{"compound": "BaSrHf2O6", "space_group": "P4/mmm", "method": "rev-vdW-DF2", "conduction-band effective mass [m₀]": 0.46}
{"compound": "CdSb", "space_group": "Pbca", "system": "(001) in-plane biaxial strain of +1.5%, no out-of-plane cell relaxation", "method": "DFT (LDA)", "E(ε) − E(0) [meV/atom]": 4.142, "average in-plane normal stress (+ tensile, − compressive) [GPa]": 1.724}
{"compound": "rock-salt ScAs", "space_group": "Fm-3m", "method": "DFT (PBE)", "remark": "without LO-TO splitting", "highest optical phonon frequency at Γ [cm-1]": 232}
{"compound": "CaGa2S4", "space_group": "Cccm", "system": "uniaxial [100] strain of +1.5%, laterally clamped", "method": "PET-OMAD-S (machine-learned potential)", "E(ε) − E(0) [meV/atom]": 1.790, "σ_uniaxial (tensile > 0) [GPa]": 1.766}
{"compound": "h-BN", "space_group": "P63/mmc", "experimental value": "volume 9.04 Å³/atom (diffraction)", "method": "rev-vdW-DF2", "atomic volume [Å³ per atom]": 9.0}
{"compound": "PbSnO3", "space_group": "Amm2", "experimental value": "PbSnO3 (Fd-3m): band gap 2.8 eV (powder, UV-vis diffuse reflectance)", "method": "hybrid DFT (HSE06)", "calculated E_g [eV]": 2.13}
{"compound": "Mo2CoNiSi2", "space_group": "R-3m", "method": "DFT (r2SCAN)", "D(E) averaged from about 0.2 eV below to about 0.2 eV above E_F [states/eV per atom]": 0.600}
{"compound": "La2O2Se", "space_group": "P-3m1", "system": "(10-10) biaxial strain, ε = +0.5%", "method": "HSE06@PBE", "calculated min. direct gap [eV]": 3.910}
{"compound": "Cd2Zn3S4Se", "space_group": "R3m", "system": "at 0.5 GPa", "method": "hybrid DFT (HSE06)", "calculated min. direct gap [eV]": 2.366}
{"compound": "Al4PAs3", "space_group": "Pmm2", "system": "-2.4% biaxial strain in the (001) plane", "method": "r2SCANh", "calculated min. direct gap [eV]": 2.289}
{"compound": "HfZrS4", "space_group": "P2/m", "system": "+4.5% shear deformation between [010] and [100]", "method": "HSE06@PBE", "calculated min. direct gap [eV]": 1.819}
{"compound": "Ca3Ag3AsP2", "space_group": "P3", "method": "PET-OMat-S (machine-learned potential)", "polycrystalline shear wave velocity [km s⁻¹]": 2.728, "θ_D from the mean sound velocity [K]": 328.1}
{"compound": "PdNiSi", "space_group": "F-43m", "method": "DFT (LDA)", "ΔE_f [eV/atom]": -0.22}
{"compound": "ZnAl6SnN8", "space_group": "Pm", "system": "-3% strain applied along the [010] axis", "method": "DFT (PBE)", "maximum distance from Al to its first-shell neighbors [angstrom]": 1.953, "avg. transverse strain ε_T [%]": 0.694}
{"compound": "delta-MgB2H8", "method": "optB86b-vdW", "calculated E_g [eV]": 5.39}
{"compound": "Cd2SSe", "space_group": "R3m", "system": "(0001) in-plane biaxial strain of +1.5%, no out-of-plane cell relaxation", "method": "DFT (PBEsol)", "⟨d_NN⟩ [angstrom]": 2.577, "shortest S nearest-neighbour distance [angstrom]": 2.544, "maximum distance from S to its first-shell neighbors [angstrom]": 2.582}
{"compound": "Li2TaSbO6", "space_group": "C2/m", "method": "DFT (LDA)", "ΔE_f [eV/atom]": -2.49}
{"compound": "Tl5VF8", "space_group": "R-3m", "method": "DFT (r2SCAN)", "net spin moment [Bohr magnetons per atom]": 0.14}
{"compound": "MgGaAlO4", "space_group": "Imma", "system": "(001) biaxial strain, ε = -1.5%", "method": "DFT (PBEsol)", "E(ε) − E(0) [meV/atom]": 3.451, "average in-plane normal stress (+ tensile, − compressive) [GPa]": -3.554}
{"compound": "ZnS", "space_group": "P3m1", "system": "-2.4% uniaxial strain along [0001]", "method": "SevenNet-0 (machine-learned potential)", "E(ε) − E(0) [meV/atom]": 3.786, "σ_uniaxial (tensile > 0) [GPa]": -2.453}
{"compound": "HfNbAlC", "space_group": "P3m1", "method": "DFT (PBEsol)", "D(E) averaged from about 0.4 eV below to about 0.4 eV above E_F [states/eV per atom]": 0.335}
{"compound": "CuCoNi2", "space_group": "F-43m", "method": "DFT (PBE)", "net spin moment [Bohr magnetons per atom]": 0.69}
{"compound": "SnO", "space_group": "Pmn2_1", "system": "+1.5% shear deformation between [001] and [100]", "method": "PBE+D3(BJ)", "remark": "without LO-TO splitting", "highest optical phonon frequency at Γ [cm-1]": 463}
{"compound": "Na2VNbO6", "space_group": "Fm-3m", "method": "DFT (LDA)", "remark": "doubtful", "conduction-band effective mass [m₀]": 0.36}
{"compound": "NbMo2", "space_group": "Fmmm", "method": "DFT (PBE)", "calculated E_g [eV]": 0.00}
{"compound": "Ba2YInSe5", "space_group": "Cmc21", "system": "+1.5% biaxial strain in the (001) plane", "method": "PET-OMat-S (machine-learned potential)", "E(ε) − E(0) [meV/atom]": 2.299, "average in-plane normal stress (+ tensile, − compressive) [GPa]": 0.781}
{"compound": "ThCu2Sn2", "space_group": "P4/nmm", "system": "+1% biaxial strain in the (001) plane", "method": "DFT (r2SCAN)", "remark": "doubtful", "D(E) averaged from about 0.2 eV below to about 0.2 eV above E_F [states/eV per atom]": 0.306}
{"compound": "B2 TiRu", "space_group": "Pm-3m", "experimental value": "volume 14.47 Å³/atom (diffraction)", "method": "DFT (PBE)", "atomic volume [Å³ per atom]": 14.6}
{"compound": "sinoite (Si2N2O)", "experimental value": "formation enthalpy -887.5 kJ/mol (sinoite, 298.15 K)", "method": "SevenNet-0+D3(BJ) (machine-learned potential)", "ΔE_f [eV/atom]": -1.75}
{"compound": "ZrCl3", "space_group": "P63/mcm", "experimental value": "a = 6.36 Å (β-TiCl3 type, X-ray diffraction); ZrCl3 (phase not stated): density 3 g/cm³ (291 K)", "method": "r2SCAN+D3(BJ)", "a-axis lattice constant [angstrom]": 6.347, "c-axis length [angstrom]": 6.004, "density [g/cm³]": 3.132, "⟨d_NN⟩ [angstrom]": 2.543, "shortest Zr nearest-neighbour distance [angstrom]": 2.543, "maximum distance from Zr to its first-shell neighbors [angstrom]": 2.543}
{"compound": "TaWO4", "space_group": "P-42_1m", "method": "PET-OMat-S (machine-learned potential)", "remark": "doubtful: it relaxed to a cell whose proportions differ from the given one's by over 8%", "lowest ω_opt(Γ) (< 0 if imaginary) [cm-1]": 108.2}
{"compound": "PtSn4", "space_group": "Ccce", "method": "DFT (PBEsol)", "ΔE_f [eV/atom]": -0.33}